{"formula": "ZrSr2O2Se2", "sg": "I4/mmm, no. 139", "xc": "DFT-HSE06", "calculated min. direct gap [eV]": 2.825, "shear modulus (VRH average) [GPa]": 49.85, "E_Hill [GPa]": 122.2, "stiffness matrix element C11 [GPa]": 197.0, "stiffness matrix element C12 [GPa]": 80.49, "stiffness matrix element C13 [GPa]": 24.34}
{"formula": "cesium yttrium oxide (CsYO2)", "sg": "P63/mmc, no. 194", "case": "P = 10 GPa", "xc": "DFT (LDA)", "calculated min. direct gap [eV]": 3.041}
{"formula": "C3H5AuIN", "sg": "P21/m", "xc": "HSE06+D3", "calculated min. direct gap [eV]": 4.344}
{"formula": "C7H7BrN2O", "sg": "P-1", "xc": "r²SCAN+D3(BJ)", "calculated min. direct gap [eV]": 2.684}
{"formula": "C4H6N2Te4", "sg": "P-1", "case": "at 1 GPa", "xc": "LC-ωPBE", "calculated min. direct gap [eV]": 5.429}
{"formula": "PbMg2Cl6", "sg": "P-31m", "xc": "LAK", "calculated min. direct gap [eV]": 4.970}
{"formula": "BeZnSeTe", "sg": "P3m1, no. 156", "xc": "PBE0", "calculated min. direct gap [eV]": 2.775}
{"formula": "BaCaV2O7", "sg": "C2", "xc": "DFT-HSE06", "calculated min. direct gap [eV]": 5.202, "shear modulus (VRH average) [GPa]": 24.71, "E_Hill [GPa]": 65.85, "polycrystalline Poisson's ratio ν (Hill average)": 0.333, "isotropic aggregate V_P [km s⁻¹]": 5.219, "polycrystalline shear wave velocity [km s⁻¹]": 2.614}
{"formula": "Na3Ba3Sb2Bi", "sg": "P-62m", "case": "at 3 GPa", "xc": "DFT-r2SCAN", "calculated min. direct gap [eV]": 1.005}
{"formula": "SnSi3S8", "sg": "C2", "xc": "N12", "calculated min. direct gap [eV]": 2.549}
{"formula": "Ag3K3SbAs", "sg": "R3m, no. 160", "case": "P = 1.5 GPa", "xc": "DFT (LDA)", "calculated min. direct gap [eV]": 1.088}
{"formula": "BeLi2SiTe4", "sg": "P1, no. 1", "case": "(001) biaxial strain, ε = +3%", "xc": "PBEsol+D3", "calculated min. direct gap [eV]": 0.571}
{"formula": "cubic K2TeBr6", "sg": "Fm-3m, no. 225", "case": "ε_[001] = -3%, uniaxial", "xc": "DD-PBE0", "calculated min. direct gap [eV]": 3.667}
{"formula": "potassium chloride (KCl)", "measured": "band gap 8.68 eV (from Wannier series limit, n=1 and 2 lines, optical exciton series)", "xc": "GW (G0W0@PBE)", "calculated min. direct gap [eV]": 8.140}
{"formula": "tetragonal ZrO2", "case": "+0.75% shear, axes [100] and [001]", "measured": "ZrO2 (tetragonal, P42/nmc): smallest direct gap 5.87 eV (film, nanostructure, 5 nm layers in Al2O3 nanolaminate, Al2O3 absorption subtracted, optical transmission and reflection)", "xc": "DFT-HSE06", "calculated min. direct gap [eV]": 5.833, "energy difference ΔE with respect to the unstrained lattice [meV/atom]": 0.057, "shear stress component [GPa]": 0.225}
{"formula": "CdPb2ZnO4", "sg": "Imm2", "case": "at 7.5 GPa", "xc": "HSEsol", "calculated min. direct gap [eV]": 2.111}
{"formula": "aluminum titanium oxide (Al2Ti2O7)", "sg": "C2/c, no. 15", "case": "P = 6 GPa", "xc": "DD-RSH-CAM", "calculated min. direct gap [eV]": 7.044}
{"formula": "CuCd2GaTe4", "sg": "I-42m", "xc": "HSE03", "calculated min. direct gap [eV]": 1.115}
{"formula": "tetradymite-type Sb2SeTe2", "sg": "R-3m", "case": "-1% biaxial strain in the (11-20) plane", "measured": "unstrained Sb2SeTe2 (R-3m): band gap 0.34 eV (296 K, optical transmission)", "xc": "HSE06+D3(BJ)", "calculated min. direct gap [eV]": 0.214}
{"formula": "Cd2Pb2S3Se", "sg": "R3m, no. 160", "case": "at the lattice parameters of Pb2Zn2S3Se", "xc": "GW (G0W0@r²SCAN)", "calculated min. direct gap [eV]": 1.476}
{"formula": "Zr3Pd4Sb4", "sg": "I-42m", "xc": "DFT-r2SCAN", "calculated min. direct gap [eV]": 1.159}
{"formula": "Pb5Hf3Ti2O15", "sg": "R3m", "xc": "DFT-PBEsol", "calculated min. direct gap [eV]": 2.628}
{"formula": "Li2HgSiS2Se2", "sg": "Fmm2", "xc": "QSGW", "calculated min. direct gap [eV]": 3.342}
{"formula": "Al4GaPAs4", "sg": "Imm2, no. 44", "xc": "DFT-HSE06", "calculated min. direct gap [eV]": 2.209}
{"formula": "SnAl4GeTe2", "sg": "I-4, no. 82", "case": "ε_[110] = -2.4%, uniaxial", "xc": "DFT-HSE06", "calculated min. direct gap [eV]": 1.383, "energy difference ΔE with respect to the unstrained lattice [meV/atom]": 4.205, "uniaxial tensile stress (negative in compression) [GPa]": -2.004}
{"formula": "Pb3P2Se6", "sg": "P-3", "case": "+1% uniaxial strain along [1-100]", "xc": "SCAN0", "calculated min. direct gap [eV]": 2.662}
{"formula": "potassium gold cadmium sulfide (KAuCdS2)", "sg": "P2/c, no. 13", "xc": "DFT-PBEsol", "calculated min. direct gap [eV]": 2.389}
{"formula": "O1-NiO2", "case": "ε_[1-100] = +1.6%, uniaxial", "xc": "HSE06+D3", "calculated min. direct gap [eV]": 2.743, "energy difference ΔE with respect to the unstrained lattice [meV/atom]": 2.880, "uniaxial tensile stress (negative in compression) [GPa]": 5.830}
{"formula": "demicheleite-(Br) (BiSBr)", "case": "(010) biaxial strain, ε = +1.2%", "measured": "BiSBr (Pnma): smallest direct gap 2.25 eV (nanostructure, optical absorption)", "xc": "GLLB-SC", "calculated min. direct gap [eV]": 3.587}
{"formula": "lithium gallium sulfide (LiGaS2)", "sg": "I-42d, no. 122", "measured": "LiGaS2 (Pna21): band gap 4.15 eV", "xc": "DFT-HSE06", "calculated min. direct gap [eV]": 4.252, "direction-averaged hole mass m_h (harmonic mean) [m0]": 0.601}
{"formula": "barium strontium mercury oxide (Ba2SrHgO4)", "sg": "P2/m, no. 10", "xc": "SCAN+rVV10", "calculated min. direct gap [eV]": 1.638}
{"formula": "hafnium chloride (HfCl4)", "sg": "P2/c, no. 13", "case": "(001) biaxial strain, ε = -2%", "xc": "HSE06@PBE", "calculated min. direct gap [eV]": 5.385}